Crystal, Space group, Theory, Atomic volume [A^3/atom], expt.
beta-tungsten oxide (W10O29), -, vdW-DF-cx, 13.9, volume 13.67 Å³/atom (diffraction)
melilite-type Sr2CdGe2OS6, -, r²SCAN, 24.3, -
Cu2ZnSiS4, #31, rev-vdW-DF2, 18.1, "volume 18.26 Å³/atom (296 K, diffraction)"
alpha-Bi2O3, -, optB86b-vdW, 16.5, volume 16.51 Å³/atom (diffraction)
hardystonite (Ca2ZnSi2O7), -, r2SCAN+D4, 12.6, volume 12.80 Å³/atom (diffraction)
Hf-Au compound HfAu2, #139, revTPSS, 17.9, -
cubic TiC, -, HSE06, 10.0, volume 10.13 Å³/atom (diffraction)
Ru, -, BLYP, 14.4, volume 13.57 Å³/atom (diffraction)
Heusler Co2FeGe, -, r2SCAN0, 11.6, -
Ni-Sn compound Ni3Sn4, #12, OFR2, 17.5, volume 17.86 Å³/atom (diffraction)
TlAsSe2, #14, PBE+D3, 26.8, "volume 27.29 Å³/atom (293 K, diffraction)"
FeB-type YNi, -, BEEF-vdW, 20.5, volume 20.34 Å³/atom (diffraction)
rock-salt CoO, #225, PBE+U, 10.0, volume 9.71 Å³/atom (diffraction)
CdI2-type MgI2, -, HSE06, 38.7, "volume 34.18 Å³/atom (150 K, diffraction)"
anatase (TiO2), -, HSEsol, 11.1, volume 11.36 Å³/atom (diffraction)
barite-type PbSO4, -, vdW-DF2, 14.4, -